First-principles data

GGA-PBEsol predicts that ScZnInO4 (R3m) (biaxially strained by +1.5% in the (0001) plane, cell otherwise fixed) has an average nearest-neighbor distance of 2.049 angstrom, a minimum first-shell distance around In of 2.229 angstrom and a distance from indium to the furthest atom in its first coordination sphere of 2.257 angstrom.

GGA-PBE gives PdNi5Sn2 (Pmm2) ([100], [010] shear strain component = +6.75%) an average nearest-neighbor distance of 2.558 angstrom, a minimum first-shell distance around Ni of 2.523 angstrom and a distance from nickel to the furthest atom in its first coordination sphere of 2.900 angstrom.

GGA-PBEsol predicts that ordered Zr0.5Ti0.5O2 (I-4m2) ([110] axis strained by +2.4%, remaining dimensions unchanged) has an average nearest-neighbor distance of 1.989 angstrom, a minimum first-shell distance around Ti of 1.966 angstrom and a distance from titanium to the furthest atom in its first coordination sphere of 1.997 angstrom.

r²SCAN gives NiS (P63/mmc) (on the lattice of NiSe) an average nearest-neighbor distance of 2.485 angstrom and an average S-site bond length (6 nearest neighbors) of 2.485 angstrom.

DFT-LDA predicts that SRO (SrRuO3) (I4/mcm) ([110] axis strained by +2.4%, remaining dimensions unchanged) has an average nearest-neighbor distance of 2.072 angstrom, a minimum first-shell distance around O of 1.946 angstrom and a distance from oxygen to the furthest atom in its first coordination sphere of 2.007 angstrom.

GGA-PBE gives high-temperature tetragonal niobium oxyphosphate ([001], [100] shear strain component = +4.5%) an average nearest-neighbor distance of 1.603 angstrom, a minimum first-shell distance around O of 1.540 angstrom and a distance from oxygen to the furthest atom in its first coordination sphere of 1.760 angstrom.

r²SCAN gives CdGa2Bi2 (Cmmm) (constrained to the CdAl2Bi2 lattice) an average nearest-neighbor distance of 2.880 angstrom and an average Ga-site bond length (8 nearest neighbors) of 3.064 angstrom.

In the lab, Pd (Fm-3m) shows a = 3.891 Å. r²SCAN predicts that Pd (Fm-3m) has an average nearest-neighbor distance of 2.768 angstrom, a length of lattice vector a of 3.914 angstrom and an average Pd-site bond length (12 nearest neighbors) of 2.768 angstrom.